crystal & symmetry & functional & energy of formation [eV per atom] & measured \\
\hline
Ba2MnTcO6 & Fm-3m & r²SCAN & -2.45 & - \\
CsCdBr3 & Imma & r²SCAN+rVV10 & -1.48 & CsCdBr3 (P63/mmc): formation enthalpy -743 kJ/mol (powder, 298.1 K, solution calorimetry) \\
Os$_2$W & I4/mmm & PBE & 0.12 & - \\
HfNbIr3Zn & P4/nmm & r²SCAN & -0.73 & - \\
pyrite-type NiSe2 & Pa-3 & r²SCAN+rVV10 & -0.35 & formation enthalpy -108.9 kJ/mol (298 K, quoted from Gmelin's Handbook of Inorganic Chemistry) \\
PdIrF6 & R-3 & r²SCAN & -1.59 & - \\
Cr$_3$KSiO$_8$ & Cm & r²SCAN & -2.41 & - \\
NiCaSi & P4/nmm & r²SCAN+rVV10 & -0.58 & - \\
RbVO3 & Pbcm & r²SCAN & -2.54 & - \\
RhI$_3$ (rhodium triiodide) & C2/m & r²SCAN+rVV10 & -0.36 & formation enthalpy -40 kcal/mol (298 K) \\
LiGeP & P3m1 & rev-vdW-DF2 & -0.32 & - \\
Mn4InAl3 & P4/mmm & r²SCAN & -0.23 & - \\
Sr$_4$NaB$_3$N$_6$ & Im$\bar{3}$m & PBE & -1.05 & - \\
Nb$_2$FeS$_6$ & P6$_3$/mcm & r²SCAN+rVV10 & -0.94 & - \\
TiCaN$_2$ & P4/nmm & HSE06 & -1.50 & - \\
TaTm$_5$Ba$_{14}$O$_{24}$ & R$\bar{3}$ & HSE06 & -2.98 & - \\
trigonal dilithium hexafluorozirconate & - & HSE06 & -3.58 & - \\
NbPbS$_3$ & Pc & r²SCAN & -0.97 & - \\
PtSiS & Pca2$_1$ & r²SCAN+rVV10 & -0.84 & - \\
HgSr$_2$S$_3$ & C2/m & r²SCAN & -1.70 & - \\
HgAl2Se4 & Fd-3m & r²SCAN+rVV10 & -0.78 & - \\
LaTe$_3$ (lanthanum tritelluride) & Cmcm & r²SCAN+rVV10 & -1.25 & - \\
AlZnLu & P$\bar{6}$m2 & r²SCAN & -0.49 & - \\
Be$_3$Na$_3$SiAs$_2$ & P$\bar{6}$m2 & r²SCAN & -0.26 & - \\
Cl$_2$O$_3$ (dichlorine trioxide) & P2$_1$ & r²SCAN+D4 & 0.13 & - \\
SrBeC4 & R32 & r²SCAN & 0.19 & - \\
cristobalite-type boron arsenate & - & HSE06 & -1.76 & - \\
Au$_2$PbF$_8$ & I4/m & HSE06 & -1.46 & - \\
KCu$_2$S$_2$O$_{10}$H$_2$ & C2/m & r²SCAN & -1.29 & - \\
Pb2ZrTiO6 & P4mm & PBE & -2.37 & - \\
KBaBi & P-62m & r²SCAN & -0.88 & - \\
ZnAu$_2$Nb & Fm$\bar{3}$m & r²SCAN & -0.07 & - \\